Within HSE06, Sc2InN3 [P-3m1] (+0.5% uniaxial strain along [0001]) is found to have a calculated smallest direct gap of 3.299 eV. orthorhombic calcium orthogermanate [Pbam, orthorhombic] was studied in rigid-ion Morse (force field), where its Hill shear modulus equals 75.99 GPa, its polycrystalline Young's modulus (Hill) equals 195.6 GPa, its Poisson's ratio (Voigt–Reuss–Hill average) equals 0.287, its polycrystalline P-wave velocity equals 7.695 km/s, its polycrystalline shear wave velocity equals 4.208 km/s and its Debye temperature derived from elastic moduli equals 610.5 K. Within MACE-MPA-0 (machine-learned potential), tetragonal AsPd₅Zn [P4/mmm, tetragonal] (constrained to the MgPd₅As lattice) (remark: without LO-TO splitting) is found to have an ω_max(Γ) of 204 1/cm. Within r2SCAN+D3(BJ), 1T-hafnium diselenide ((0001)-plane biaxial strain: +1.5%, cell clamped out of plane) is found to have an energy relative to the unstrained structure of 5.026 meV atom⁻¹ and an average in-plane stress (tensile positive) of 2.162 GPa. Within r2SCAN, monoclinic HgPb₂S₅Sn₂ [Cm, monoclinic] (+1.5% (010) biaxial strain) is found to have an average volume per atom of 26 A^3/atom. Within WC, tetragonal Ca₃Hf₂O₇ [I4/mmm, tetragonal] is found to have an average volume per atom of 14 A^3/atom. tetragonal AgCaO₄Sb [I4̄, tetragonal] was studied in r2SCAN, where its orientationally averaged effective hole mass (harmonic average) equals 5.532 m_e, its Hill shear modulus equals 3.74 GPa, its polycrystalline Young's modulus (Hill) equals 10.83 GPa, its stiffness matrix element C11 equals 66.16 GPa and its stiffness matrix element C12 equals 50.25 GPa. Ga2AlP2Sb [Cm] was studied in HSEsol, where its calculated smallest direct gap equals 1.419 eV. Mg4LaCd [P4/mmm] was studied in r2SCAN, where its calculated energy gap equals 0.0 eV. Within PET-MAD-S 1.6+D3(BJ) (machine-learned potential), tetragonal AuCl₂Cs₃ [I4/mmm, tetragonal] is found to have a B0 of 14 GPa. LiBTiO4 [I-4] was studied in PET-OMat-S (machine-learned potential), where its stiffness matrix element C44 equals 45.83 GPa, its Poisson's ratio (Voigt–Reuss–Hill average) equals 0.234, its polycrystalline P-wave velocity equals 6.598 km/s, its polycrystalline shear wave velocity equals 3.887 km/s and its Debye temperature derived from elastic moduli equals 573.8 K. Within r2SCAN, monoclinic AlCTaZr [Cm, monoclinic] is found to have a mass density of 8.251 g/cm3, an average nearest-neighbor distance of 2.379 Å, a unit-cell edge length a of 5.510 Å, a lattice constant b of 9.526 Å, a lattice parameter c of 7.389 Å and a β angle of the conventional unit cell of 104.3 deg. Within PBEsol, monoclinic AlAs₃NSb₃ [Cm, monoclinic] (remark: without LO-TO splitting) is found to have an ω_max(Γ) of 663 1/cm. tetragonal LiRbS [P4/nmm, tetragonal] was studied in WC, where its orientationally averaged effective hole mass (harmonic average) equals 1.049 m_e. As measured, CaAl2S4 (Fddd) has an optical gap of 4.83 eV (at 13 K, by optical absorption, on a single crystal). CaAl2S4 [I422] (on the lattice of SrAl2S4) was studied in HSE06, where its calculated energy gap equals 4.6 eV. CsRhF6 [R-3] was studied in PBEsol, where its lowest Γ-point phonon frequency excluding acoustic modes (imaginary reported as negative) equals 42.08 1/cm. Within PBEsol, Hf2TiGeC4 [P3m1] (remark: doubtful) is found to have a static k value of 21. cubic H₆LaNaRu [F4̄3m, cubic] was studied in r2SCAN, where its lowest Γ-point phonon frequency excluding acoustic modes (imaginary reported as negative) equals 154.3 1/cm, its direction-averaged optical dielectric constant equals 4.910, its n∞ (orientational average) equals 2.216 and its Δn (ne − no) equals 0.000. Within HSE06, rhombohedral IrV₃Zr₂ [R3̄m, rhombohedral] (remark: without LO-TO splitting) is found to have an ω_max(Γ) of 351 1/cm. hexagonal KLiSe [P6̄m2, hexagonal] was studied in BLYP, where its calculated smallest direct gap equals 2.201 eV. Within GLLB-SC, trigonal MgPb₂S₃ [P3̄m1, trigonal] is found to have an orientationally averaged effective hole mass (harmonic average) of 0.286 m_e. Within BEEF-vdW, rhombohedral In₃Te₄ [R3̄m, rhombohedral] (+1.5% axial strain along [11̄00] at fixed cross-section) is found to have a DOS within ~0.2 eV of EF of 0.248 states/eV per atom, an energy relative to the unstrained structure of 1.273 meV atom⁻¹ and a tension-positive uniaxial stress of 0.776 GPa. SrO [Pm-3m] was studied in PBEsol, where its total energy with respect to the NaCl-type structure equals 371.7 meV atom⁻¹. rhombohedral HgMgO₂ [R3̄m, rhombohedral] (pressure: 12 GPa) was studied in HSE06, where its calculated energy gap equals 2.9 eV. Within LDA, tetragonal AsGa₄PSb₂ [I4̄, tetragonal] is found to have an orientationally averaged effective hole mass (harmonic average) of 0.089 m_e, a Hill shear modulus of 41.78 GPa, a polycrystalline Young's modulus (Hill) of 103.8 GPa, a maximum zone-centre vibrational frequency of the computational cell of 349.9 1/cm, an excess enthalpy over a mechanical mixture of I4̄2d Ga₂AsSb and I4̄2d Ga₂PSb of 1.191 meV atom⁻¹ and a Poisson's ratio (Voigt–Reuss–Hill average) of 0.243. Within SevenNet-l3i5 (machine-learned potential), rhombohedral NbO₆ScSr₂ [R3̄, rhombohedral] is found to have a lowest Γ-point phonon frequency excluding acoustic modes (imaginary reported as negative) of -31.13 1/cm. Within PET-OMAD-S (machine-learned potential), tetragonal diindium pentatelluride [I4/m, tetragonal] ((001)-plane biaxial strain: -4.5%, cell clamped out of plane) (remark: without LO-TO splitting) is found to have an ω_max(Γ) of 198 1/cm. rhombohedral AuGe₂La [R3̄m, rhombohedral] was studied in HSE06, where its E_form equals -0.6 eV per atom. Within r2SCAN, Rb2TeSOF4 [Cm] is found to have an E_form of -2.0 eV per atom. Within HSE06, monoclinic Al₄AsNP₂ [Cm, monoclinic] is found to have an average volume per atom of 18 A^3/atom. Within r2SCAN, orthorhombic Cu2GeSe3 [Imm2] (+1% biaxial strain in the (010) plane, other dimensions held) is found to have an average nearest-neighbor distance of 2.400 Å, a shortest bond length from Se to its first coordination sphere of 2.385 Å and a maximum first-shell Se–neighbour separation r_max of 2.523 Å. Within r2SCAN, tetragonal GaNaO₄Zn₂ [I4̄2m, tetragonal] (+1% (110) biaxial strain) is found to have a lowest Γ-point phonon frequency excluding acoustic modes (imaginary reported as negative) of 143.3 1/cm, a direction-averaged optical dielectric constant of 3.605 and a n∞ (orientational average) of 1.899.